Calculated properties

At the GGA-PBEsol level, MgCN2 (magnesium carbodiimide) (P6_3/mmc) (pressure: 3 GPa) shows a calculated E_g of 3.47 eV.

According to HSE, TiPtNi2 (Cmcm) has a calculated E_g of 0.00 eV.

At the HLE17 level, double perovskite strontium aluminum tantalate shows a calculated E_g of 3.86 eV.

At the LAK level, HfNi2As2 (P-3m1) shows a calculated E_g of 0.00 eV.

According to HSE, AuSrSb (P-6m2) (uniaxial strain ∥ [11-20]: -1.6%) has a calculated E_g of 0.00 eV.

At the HSE level, Al2In2N3Sb (Pm) (under biaxial strain of +3% in the (100) plane, other dimensions fixed) shows a calculated E_g of 0.00 eV.

At the HSE level, Al2AuLiS4 (I-4) shows a calculated E_g of 3.09 eV.

According to HSE, ordered Cd0.2Hg0.6Zn0.2S (R3m) has a calculated E_g of 0.92 eV.

According to r²SCAN0, YLaO4 (P1) has a calculated E_g of 5.42 eV.

According to RS-DDH, NaHSe (sodium hydroselenide) (Ama2) has a calculated E_g of 4.94 eV.

At the HISS+SOC level, RbHS (rubidium hydrogen sulfide) (P2_1/m) shows a calculated E_g of 4.73 eV.

At the DFT-LDA level, RuSr2H6 (Fm-3m) shows a calculated E_g of 2.10 eV.

At the HSE level, PdAuSb (P2_13) shows a calculated E_g of 0.00 eV.

At the HSE level, AlTiMg2 (P4/mmm) (using the Mg2TiSn cell parameters) shows a calculated E_g of 0.00 eV.

According to HSE, Al3CuTi (P3m1) has a calculated E_g of 0.00 eV.

At the r²SCAN+rVV10 level, GeO (germanium(II) oxide) (P6_3mc) shows a calculated E_g of 1.57 eV.

According to DD-RSH-CAM, HfO2 (hafnium dioxide) (Pca2_1) (biaxially strained by +2% in the (100) plane) has a calculated E_g of 6.97 eV. When unstrained HfO2 (phase not stated) is measured, the band gap is 5.8 eV (approximate value).

At the HSE level, Al2SiO5 (Cmcm) shows a calculated E_g of 7.66 eV. Experimentally, Al2SiO5 (Pnma) has a band gap of 9.1 eV (single crystal, XPS valence edge plus core-level electron energy loss onset).

At the HSE level, In2CdSiO6 (R3) (biaxially strained by +1.5% in the (0001) plane) shows a calculated E_g of 2.85 eV.

According to HISS, Ti6Al2C (P4/mmm) has a calculated E_g of 0.00 eV.

At the GGA-PBEsol level, TaNi2Al (Fm-3m) (-0.5% biaxial strain in the (001) plane) shows a calculated E_g of 0.00 eV. In the lab, unstrained TaNi2Al (Heusler, Fm-3m) shows a band gap of 0 eV (a metal, no gap).

According to DSH, AlAgTeSe (I2_12_12_1) has a calculated E_g of 2.45 eV.

According to HISS+SOC, Na2CaHfTe4 (P2/m) (-1.6% biaxial strain in the (001) plane) has a calculated E_g of 0.78 eV.

At the HSE level, NiRu2W (I4/mmm) shows a calculated E_g of 0.00 eV.

According to HISS, w-boron nitride (applied [1-100]–[11-20] shear of +1.12%) has a calculated E_g of 7.24 eV. In the lab, unstrained BN (hexagonal, P63/mmc) shows a band gap of 5.96 eV.

At the DD-RSH-CAM level, NiZrGe half-Heusler shows a calculated E_g of 0.51 eV.

According to B3LYP, SnLi2Se3 (Imm2) has a calculated E_g of 2.13 eV.

According to r²SCAN-L, MgGeAsP (I2_12_12_1) has a calculated E_g of 1.49 eV.

According to r²SCAN, BiLuRa2O6 (C2/m) (using the Ra2LaBiO6 cell parameters) has a calculated E_g of 1.30 eV.

According to MS-PBEl, V3Zr3SiAs2 (P-62m) has a calculated E_g of 0.00 eV.

At the HSE level, IrB (iridium monoboride) (P-6m2) shows a calculated E_g of 0.00 eV.

According to vdW-DF2, t-zirconium oxide (applied [100]–[001] shear of +3%) has a calculated E_g of 4.00 eV. As measured, unstrained ZrO2 (tetragonal, P42/nmc) has a band gap of 5.8 eV.